{"compound": "Sn3Pb3S5Se", "space_group": "Cm, monoclinic", "method": "r2SCAN+rVV10", "remark": "doubtful: it includes the strain energy of another functional's geometry", "formation energy [eV atom⁻¹]": -0.60}
{"compound": "ordered W0.5Mo0.5Te2", "space_group": "P-6m2, hexagonal", "system": "Fe substitutional on Mo (Fe_{Mo}), substituted fraction x = 1/4", "method": "r2SCAN+rVV10", "unit-cell parameter a [Å]": 3.557, "c [Å]": 14.16, "average distance from the dopant site to its 6 nearest neighbors [Å]": 2.673, "ΔV_atom/V_atom [%]": 0.147}
{"compound": "calcite-type GaBO3", "space_group": "R-3c, rhombohedral", "system": "neutral O vacancy defect (Vac_{O}), 40-atom cell, μi = μi(pure element)", "method": "PBE", "defect formation enthalpy ΔHf [eV]": 5.69}
{"compound": "Zn2PI", "space_group": "P3m1, trigonal", "method": "HSE06@PBE", "calculated E_gap [eV]": 1.77}
{"compound": "CdZn3Mg2O6", "space_group": "Cm, monoclinic", "method": "PBEsol", "B0 [GPa]": 127}
{"compound": "Al2Zr4CN", "space_group": "P-3m1, trigonal", "system": "Ta substitutional on Zr (Ta_{Zr}) (next to 3 N), substituted fraction x = 1/16", "method": "r²SCAN", "N(E) within ~0.4 eV of EF [states/eV per atom]": 0.361}
{"compound": "(001)-oriented monoclinic Li2CO3 surface", "system": "film 11.2 angstroms in thickness", "method": "PBEsol", "mean distance to the closest neighbouring atom [Å]": 1.488, "slab thickness d between the centres of the outermost atoms [Å]": 8.796, "closest atom–atom distance [Å]": 1.283}
{"compound": "MgZn3S3Se", "space_group": "R3m", "system": "neutral Zn vacancy (next to 4 S), 32-atom cell", "method": "PBEsol", "remark": "doubtful", "net μ_spin per cell [μB]": 0.151, "highest spin magnetic moment among all atomic sites [μB]": 0.035}
{"compound": "GaAs", "space_group": "I-4m2", "system": "neutral As interstitial, under -2% of biaxial strain in the (001) plane, 32-atom cell, As-rich", "method": "PBE", "remark": "doubtful", "defect formation enthalpy ΔHf [eV]": 3.61}
{"compound": "MoN", "space_group": "P63/mmc, hexagonal", "system": "neutral H interstitial defect (H_{i}), 32-atom cell, N-rich growth conditions", "method": "PBEsol", "defect formation enthalpy ΔHf [eV]": 1.69}
{"compound": "Cd3ZnLaNaP4", "space_group": "Pm, monoclinic", "method": "HSE06@PBE", "calculated E_gap [eV]": 1.34}
{"compound": "(100)-oriented ZrHf5N6 surface", "space_group": "C2/m, monoclinic", "system": "film 4.8 angstroms in thickness", "method": "PBEsol", "work function Φ [eV]": 3.33}
{"compound": "RuTe2", "space_group": "Pa-3, cubic", "method": "PBE", "remark": "doubtful", "formation energy [eV atom⁻¹]": -0.31, "experiment": "formation enthalpy = -121.1 kJ/mol (powder, 298.15 K, Knudsen effusion mass spectrometry at 860-1030 K)"}
{"compound": "(100)-oriented Ni2YSi2 surface", "space_group": "I4/mmm, tetragonal", "system": "film 4.0 angstroms in thickness", "method": "r²SCAN", "remark": "doubtful: it includes the strain energy of another functional's geometry", "surface energy γ [J/m²]": 1.88}
{"compound": "ScGe2SbTe5", "space_group": "P3m1, trigonal", "method": "HSE06", "calculated maximum gap around the Fermi energy [eV]": 0.709, "calculated energy gap between occupied and unoccupied states [eV]": 0.709}
{"compound": "SnPdAuAg", "space_group": "Pmn21, orthorhombic", "method": "PBEsol", "formation energy [eV atom⁻¹]": -0.24}